L12 Ni3Ge (Pm-3m), -1.5% biaxial strain in the (111) plane by hybrid DFT (HSE06) => calculated band gap 0.0 eV
NiBi2 (C2/m) by r2SCAN+rVV10 => calculated band gap 0.0 eV
Pb4SnSe2Te3 (R3m, #160) by HSEsol+SOC (remark: doubtful: the k-points may have missed a band edge, or a crossing of bands) => calculated band gap 0.2 eV
ScGa2N3 (Imm2, #44), using the ScIn2N3 cell parameters by MS2 => calculated band gap 1.4 eV
rhombohedral ScCuO2 by hybrid DFT (HSE06) => calculated band gap 3.6 eV [experiment: optical gap 3.88 eV (3-layer polytype, powder, UV-vis absorption spectra)]
YBiO2I2 (P4mm, #99), ε_biax = +2% in the (001) plane by GW (G₀W₀@r2SCAN) => calculated band gap 3.1 eV
PtS2Cl6 (P-1, #2) by rVV10 => calculated band gap 1.6 eV
VWPd2 (Cmmm, #65) by hybrid DFT (HSE06) => calculated band gap 0.0 eV
Cd2Pb2ZnSe5 (R3m, #160), using the Cd2Hg2ZnSe5 cell parameters by mBEEF => calculated band gap 1.1 eV
ordered Ga0.375Al0.625As (P3m1, #156) by hybrid DFT (HSE06) => calculated band gap 1.7 eV
AlBN2 (Pmc2_1, #26), +1% biaxial (001) strain at constant perpendicular cell length by WC => calculated band gap 4.0 eV
ScAuAg (P4/mmm, #123) by N12 => calculated band gap 0.0 eV
WV3S8 (P-6m2, #187), using the WMo3S8 cell parameters by PBEsol+DMFT => calculated band gap 0.0 eV
ordered HgSe0.5Te0.5 (P3m1, #156) by hybrid DFT (HSE06) => calculated band gap 0.0 eV
HfAu5Al (P4/mmm, #123) by hybrid DFT (HSE06) => calculated band gap 0.0 eV
MgLaScCd (F-43m, #216) by TM => calculated band gap 0.0 eV
Mg8SeSTe6 (Pm, #6), +1% uniaxial deformation along [010] by HLE17 => calculated band gap 3.3 eV
SnPS3 (R-3) by CAM-B3LYP => calculated band gap 4.7 eV
ordered Mg0.5Cd0.5O (R3m, #160), ε_biax = +2.4% in the (0001) plane by hybrid DFT (HSE06) => calculated band gap 2.2 eV
PtNiAgAl3 (P4mm, #99) by PBEsol+DMFT => calculated band gap 0.0 eV
IrSnTe (P2_1/c, #14), ε_biax = -4.5% in the (001) plane by GAM => calculated band gap 0.0 eV
Ga4Se3S2 (C2/m) by hybrid DFT (HSE06) => calculated band gap 0.0 eV
Cu3Ni (R-3m, #166) by vdW-DF-C09 => calculated band gap 0.0 eV [experiment: Cu0.75Ni0.25 (alloy, Fm-3m): band gap 0 eV (metallic, no gap)]
Na2HgS2 (I4/mmm, #139), using the Na2HgSe2 cell parameters by DFT (PBEsol) => calculated band gap 1.5 eV